At the PBE level, B3N2As (I-4m2, #119) (-1.6% equibiaxial strain in (001)) shows a cell volume per atom of 8 Å^3/atom.

Experimentally, TiB2 (P6/mmm) at ambient pressure has a volume of 8.55 Å³/atom (diffraction). According to r2SCAN, AlB2-type titanium diboride (at 3 GPa) has a cell volume per atom of 8 Å^3/atom.

Experimentally, GaAs (F-43m) at ambient pressure has a volume of 22.59 Å³/atom (diffraction). At the PBE level, cubic gallium(III) arsenide (at 2 GPa) shows a cell volume per atom of 23 Å^3/atom.

According to PET-OMAD-S (machine-learned potential), Sc4SN3 (Pm-3m, #221) has a cell volume per atom of 13 Å^3/atom.

When unstrained GaN (P63mc) is measured, the volume is 11.52 Å³/atom (diffraction). According to LDA, wurtzite GaN (P63mc) (-0.75% biaxial strain in the (0001) plane) has a cell volume per atom of 11 Å^3/atom.

At the r2SCAN level, Ta3Ru2W (P4/mmm) shows a cell volume per atom of 16 Å^3/atom.

At the r2SCAN level, Ir3Cu (P-6m2, #187) shows a cell volume per atom of 14 Å^3/atom.

In the lab, Ag (Fm-3m) at ambient pressure shows a volume of 17.05 Å³/atom (293 K, diffraction). According to MEAM (force field), fcc elemental silver (at 3 GPa) has a cell volume per atom of 16 Å^3/atom.

At the PBEsol level, ZrVB2 (P4/mmm, #123) shows a cell volume per atom of 12 Å^3/atom.

Measurements on unstrained GeTe (Fm-3m) find a volume of 26.81 Å³/atom (diffraction). At the r2SCAN level, alpha-GeTe (R3m) (-2.4% biaxial strain in the (0001) plane) shows a cell volume per atom of 27 Å^3/atom.

In experiments on unstrained Si (Fd-3m), the volume is 20.02 Å³/atom (298 K, diffraction). At the SCAN level, hexagonal diamond silicon (+3% equibiaxial strain in (0001)) shows a cell volume per atom of 21 Å^3/atom.

At the r2SCAN level, Ti2C (R-3m) shows a cell volume per atom of 13 Å^3/atom.

When unstrained LiO (P63/mmc) is measured, the volume is 8.37 Å³/atom (diffraction). At the PET-OMat-S (machine-learned potential) level, hexagonal lithium peroxide (-3% equibiaxial strain in (11-20)) shows a cell volume per atom of 8 Å^3/atom.

In experiments on unstrained CsAu (Pm-3m), the volume is 38.71 Å³/atom (diffraction). At the PBEsol level, CsAu (Pm-3m) (+0.8% biaxial strain in the (110) plane) shows a cell volume per atom of 36 Å^3/atom.

According to LDA, ordered Ga0.5Al0.5N (P4/mmm, #123) (at 20 GPa) has a cell volume per atom of 8 Å^3/atom.

Experiment gives unstrained InP (F-43m) a volume of 25.27 Å³/atom (diffraction). At the SevenNet-l3i5+D3(BJ) (machine-learned potential) level, zinc-blende indium(III) phosphide (F-43m, #216) (uniaxial strain ∥ [111]: +2.4%) shows a cell volume per atom of 26 Å^3/atom.

In experiments on BaPbO3 (C2/m), the volume is 15.47 Å³/atom (diffraction). At the PBEsol level, barium plumbate (R3m, #160) shows a cell volume per atom of 16 Å^3/atom.

According to Stillinger-Weber (force field), ordered ZnS0.5Te0.5 (P3m1, #156) (at 0.5 GPa) has a cell volume per atom of 24 Å^3/atom.

In experiments on NaCl (Fm-3m), the volume is 22.43 Å³/atom (298 K, diffraction). According to PBEsol, rock-salt NaCl (Fm-3m, #225) has a cell volume per atom of 22 Å^3/atom.

In the lab, PbS (Fm-3m) shows a volume of 25.98 Å³/atom (200 K, diffraction). According to PBEsol, galena (lead(II) sulfide) (Fm-3m, #225) has a cell volume per atom of 26 Å^3/atom.

When unstrained WC (P-6m2) is measured, the volume is 10.38 Å³/atom (diffraction). At the r2SCAN level, alpha-tungsten carbide (+1.5% equibiaxial strain in (10-10)) shows a cell volume per atom of 11 Å^3/atom.

When ScSe (Fm-3m) is measured, the volume is 20.09 Å³/atom (diffraction). At the PBEsol level, rock-salt ScSe (Fm-3m) shows a cell volume per atom of 20 Å^3/atom.

According to GFN1-xTB (tight binding), zinc-blende Si0.5Ge0.5 (F-43m, #216) (-1.6% equibiaxial strain in (001)) has a cell volume per atom of 23 Å^3/atom.

As measured, Ir (Fm-3m) has a volume of 14.15 Å³/atom (diffraction). At the PET-MAD-S 1.6 (machine-learned potential) level, fcc iridium (Fm-3m, #225) shows a cell volume per atom of 14 Å^3/atom.

According to PET-OMat-S (machine-learned potential), TiMoAl2 (I4/mmm, #139) has a cell volume per atom of 16 Å^3/atom.

At the PET-OMAD-S (machine-learned potential) level, B2NP (P3m1, #156) shows a cell volume per atom of 9 Å^3/atom.

According to rigid-ion Morse (force field), ordered Mg0.5Zn0.5O (P3m1, #156) (uniaxial strain ∥ [0001]: +3%) has a cell volume per atom of 12 Å^3/atom.

In the lab, Ge (Fd-3m) at ambient pressure shows a volume of 22.64 Å³/atom (298 K, diffraction). At the Tersoff (force field) level, hexagonal-diamond Ge (P63/mmc) (at 6 GPa) shows a cell volume per atom of 21 Å^3/atom.

At the MACE-MPA-0 (machine-learned potential) level, AlBAs2 (R3m, #160) (+1.6% equibiaxial strain in (0001)) shows a cell volume per atom of 19 Å^3/atom.

According to PBE, TiTaCu2 (P-6m2) has a cell volume per atom of 15 Å^3/atom.

At the PET-OMAD-S (machine-learned potential) level, KCuP (P63/mmc) shows a cell volume per atom of 22 Å^3/atom.

When SrO (Fm-3m) is measured, the volume is 17.18 Å³/atom (diffraction). According to PBEsol, rock-salt SrO (Fm-3m) has a cell volume per atom of 17 Å^3/atom.